Calculated properties

We ran MACE-MPA-0+D3(BJ) (machine-learned potential) on AgCNO (No. 63) (+0.8% biaxial strain in the (010) plane) and found that its ΔE vs. the undeformed cell is 0.187 meV atom⁻¹ and its average in-plane stress (tensile positive) is 0.232 GPa. We ran DFT-LDA on Pd and found that its near-Fermi-level density of states (DOS, window half-width ≈ 0.2 eV) is 2.144 states/eV per atom, its mean magnitude of the group velocity on the Fermi surface is 3.009 10⁵ m/s, its direction-averaged Drude plasma frequency is 7.636 eV and its ρ0λ averaged over transport directions is 3.990 10⁻¹⁶ Ω m². Experiment gives it a plasma energy of 5.46 eV (Drude fit by eye to infrared optical constants).